{"formula": "hcp Mn", "sg": "P63/mmc", "case": "at 6 GPa", "observed": "Mn (I-43m) at ambient pressure: volume 12.20 Å³/atom (diffraction)", "xc": "LDA", "volume per atom [Å^3/atom]": 9.9}
{"formula": "ordered W₀.₅Mo₀.₅S₂", "sg": "P-6m2", "case": "under biaxial strain of +2.4% in the (0001) plane, other dimensions fixed", "observed": "unstrained W0.5Mo0.5S2 (alloy, P63/mmc): smallest direct gap 1.86 eV (300 K, A exciton transition energy, exciton binding not added)", "xc": "r²SCAN", "calculated Eg^dir [eV]": 1.376}
{"formula": "NbNBr", "sg": "Pmn2₁", "xc": "rev-vdW-DF2", "calculated band gap Eg [eV]": 0.00}
{"formula": "SnGeSi₂O₈", "sg": "P2/m", "xc": "SevenNet-l3i5 (machine-learned potential)", "remark": "without LO-TO splitting", "highest optical phonon frequency at Γ [cm⁻¹]": 881}
{"formula": "MnVO₄", "sg": "P2₁/c", "case": "+1.6% biaxial strain parallel to (010)", "xc": "MACE-MPA-0 (machine-learned potential)", "E(ε) − E(0) [meV/atom]": 3.763, "mean in-plane stress (negative in compression) [GPa]": 3.607}
{"formula": "Li₂TaNbO₆", "sg": "R-3", "xc": "LDA", "hole eff. mass (directional harmonic avg.) [m₀]": 1.579, "Hill shear modulus [GPa]": 103.0, "Young's modulus (Voigt–Reuss–Hill average) [GPa]": 254.4, "single-crystal elastic constant C11 [GPa]": 287.4, "single-crystal elastic constant C12 [GPa]": 59.31}
{"formula": "Sr₂RuSnO₆", "sg": "I4/m", "xc": "PBEsol", "calculated band gap Eg [eV]": 0.00}
{"formula": "CSi₉", "sg": "I-4", "xc": "GFN1-xTB (tight binding)", "hole eff. mass (directional harmonic avg.) [m₀]": 0.544, "Hill shear modulus [GPa]": 54.56, "Young's modulus (Voigt–Reuss–Hill average) [GPa]": 139.4, "single-crystal elastic constant C11 [GPa]": 165.4, "single-crystal elastic constant C12 [GPa]": 66.94}
{"formula": "BPS₄ (boron thiophosphate)", "sg": "I222", "case": "+3.6% biaxial strain parallel to (001)", "xc": "r²SCAN+D3(BJ)", "longest P–X distance (X = first-shell neighbor) [Å]": 2.057, "strain component in the direction normal to (001) [%]": -3.689}
{"formula": "LT-TiPtGe", "xc": "LDA", "volume per atom [Å^3/atom]": 17.0}
{"formula": "Ga3P2As", "sg": "I-4m2", "xc": "LDA", "calculated band gap Eg [eV]": 1.24}
{"formula": "Sr₂CrVO₆", "sg": "P4/mmm", "xc": "PET-OMat-S (machine-learned potential)", "remark": "not the ground state; without LO-TO splitting", "highest optical phonon frequency at Γ [cm⁻¹]": 677}
{"formula": "MoReTe4", "sg": "P-6m2", "xc": "r²SCAN+rVV10", "magnetic moment [μB/atom]": 0.16}
{"formula": "NbPtSi", "sg": "F-43m", "case": "P = 16 GPa", "observed": "NbPtSi (Pnma) at ambient pressure: volume 15.00 Å³/atom (diffraction)", "xc": "r²SCAN", "volume per atom [Å^3/atom]": 16.7}
{"formula": "Sn₄ZnSe₅", "sg": "I4/mmm", "case": "P = 3 GPa", "xc": "LDA", "volume per atom [Å^3/atom]": 23.2}
{"formula": "MnZrO₃", "sg": "R3c", "case": "-3% biaxial strain parallel to (0001)", "xc": "PBE", "cell length a [Å]": 5.243, "lattice constant c [Å]": 15.06, "mass density [g/cm3]": 5.398, "mean nearest-neighbour (NN) spacing [Å]": 2.049, "minimum first-shell distance around Zr [Å]": 2.047, "longest Zr–X distance (X = first-shell neighbor) [Å]": 2.188}
{"formula": "Ca₃P₂ (calcium phosphide)", "sg": "P-3m1", "case": "-2% uniaxial strain parallel to [11-20]", "xc": "PET-OMat-S (machine-learned potential)", "volume per atom [Å^3/atom]": 26.6}
{"formula": "Au₆Cr₂O₈BrCl", "sg": "P4mm", "xc": "LDA", "ΔHf [eV/atom]": -0.66}
{"formula": "TiIrSi2", "sg": "P21/m", "case": "+1% biaxial strain in the (001) plane", "xc": "r²SCAN", "cell length a [Å]": 4.732, "b-axis lattice constant [Å]": 4.021, "lattice constant c [Å]": 6.099, "mass density [g/cm3]": 8.613, "mean nearest-neighbour (NN) spacing [Å]": 2.445, "minimum first-shell distance around Ir [Å]": 2.434}
{"formula": "Au₆CdZrSe₆", "sg": "R3", "case": "P = 2 GPa", "xc": "PBEsol", "cell length a [Å]": 7.376, "mass density [g/cm3]": 10.07, "mean nearest-neighbour (NN) spacing [Å]": 2.558, "minimum first-shell distance around Zr [Å]": 2.656, "relative change in volume ΔV/V0 [%]": -9.698}
{"formula": "ordered In₀.₂₅Al₀.₇₅", "sg": "P-6m2", "xc": "PBEsol", "frequency of the lowest Γ-point optical mode (negative values denote imaginary frequencies) [cm⁻¹]": 39.04}
{"formula": "Al₂NP", "sg": "R3m", "xc": "PBEsol", "single-crystal elastic constant C44 [GPa]": 48.33}
{"formula": "trigonal magnesium antimonide", "case": "same cell size and shape as Mg₃Bi₂", "xc": "PBEsol", "remark": "doubtful: the gap is so narrow that the bands may be crossed or inverted", "calculated Eg^dir [eV]": 0.780}
{"formula": "TaRe", "sg": "Cmmm", "xc": "PET-OMat-S (machine-learned potential)", "remark": "without LO-TO splitting", "highest optical phonon frequency at Γ [cm⁻¹]": 196}